Calculated properties

CaMgPd6 (P4/mmm) was studied in SOGGA, where its volume equals 15.6 Å³/atom.
Within PET-OMAD-S (machine-learned potential), dhcp Pd is found to have a volume of 14.6 Å³/atom. As measured, Pd (Fm-3m) has a volume of 14.71 Å³/atom (diffraction).
Within PBEsol, SnGe2SiO8 (Immm) is found to have a volume of 9.7 Å³/atom.
HfCaN2 (R-3m, #166) was studied in LDA, where its volume equals 12.4 Å³/atom.
Si4C3Ge (I-42m, #121) (pressure: 2.5 GPa) was studied in r2SCAN, where its volume equals 12.4 Å³/atom.
Within WC, KAlBiH (P3m1) is found to have a volume of 25.9 Å³/atom.
rock salt SnSe (+2.4% uniaxial deformation along [110]) was studied in HSE12s, where its volume equals 27.2 Å³/atom. Measurements on unstrained SnSe (Fm-3m) find a volume of 27.27 Å³/atom (diffraction).
MoCr7 (I4/mmm) (+1% biaxial strain in the (001) plane) was studied in PBEsol, where its volume equals 11.9 Å³/atom.